DFT results

[GLLB-SC] cubic HfSi5N8 (F-43m, #216): hole effective mass (harmonic mean over directions) = 1.494 mₑ
[PBEsol] tetragonal Co2Y2LaB2O3 (I4/mmm, #139), biaxially strained by -0.5% in the (001) plane: D(E) averaged from about 0.2 eV below to about 0.2 eV above E_F = 0.361 states/eV per atom, strain energy per atom = 0.766 meV atom⁻¹, average in-plane stress (tensile positive) = -1.886 GPa
[LAK] tetragonal InMg2SrGe (I4mm, #107), external pressure of 4.5 GPa: D(E) averaged from about 0.2 eV below to about 0.2 eV above E_F = 0.216 states/eV per atom
[PBEsol] monoclinic BiScO3 (Cc, #9), uniaxial strain ∥ [001]: -0.75%: strain energy per atom = 0.476 meV atom⁻¹, σ_uniaxial (tensile > 0) = -1.331 GPa
[MS-B86bl] orthorhombic CdSiAs2 (Pmn21, #31): D(E) averaged from about 0.4 eV below to about 0.4 eV above E_F = 0.111 states/eV per atom
[HSE06] monoclinic SnMg3SSe3 (Cm, #8): calculated direct band gap = 2.426 eV
[HSE06] hexagonal CuNiSr2P2 (P-6m2, #187) (remark: without LO-TO splitting): maximum zone-center phonon frequency (no LO-TO splitting) = 288 cm⁻¹
[PET-OMAD-S (machine-learned potential)] cubic Mg2C (Fm-3m, #225): bulk modulus K = 96 GPa [experiment: bulk modulus 87 GPa (cubic)]
[rev-vdW-DF2] monoclinic In6PBi2Sb3 (Cm, #8), +3% axial strain along [001] at fixed cross-section: calculated VBM–CBM gap = 0.0 eV
[r2SCAN] CaCoPd2Ga4 (R-3m), on the lattice of CaCoNi2Ga4: calculated VBM–CBM gap = 0.0 eV
[TM] PtCoAl (C2/m): net magnetic moment μ = 0.4 μB/atom
[rev-vdW-DF2] hexagonal ReMoS4 (P-6m2, #187): net magnetic moment μ = 0.0 μB/atom
[r²SCAN+D3(BJ)-ATM] monoclinic C8H6S2 (P21/c, #14): E_f = 0.0 eV/atom
[MACE-MPA-0 (machine-learned potential)] WO3 (P-421m), +0.5% biaxial strain in the (110) plane: volume = 15 A^3/atom [experiment: unstrained WO3 (P21/c): volume 13.22 Å³/atom (diffraction)]
[MACE-MPA-0 (machine-learned potential)] trigonal Al6Cu2CoPt (P3m1, #156): G_VRH = 70.52 GPa, VRH-averaged elastic modulus E = 180.2 GPa, C11 = 213.8 GPa, C12 = 85.36 GPa, C13 = 85.00 GPa, C33 = 285.5 GPa
[HSE06+D3(BJ)] triclinic C28H30O2S2 (P-1, #2) (remark: doubtful: the cell isn't fully relaxed): minimum optical phonon frequency ω_min at the Γ point (imaginary modes negative) = 27.24 cm⁻¹